Calculated properties

compound, symmetry, functional, volume per atom [A^3/atom], expt.
1T-PtS2, P-3m1, r2SCAN+D3(BJ), 19, volume 18.26 Å³/atom (diffraction)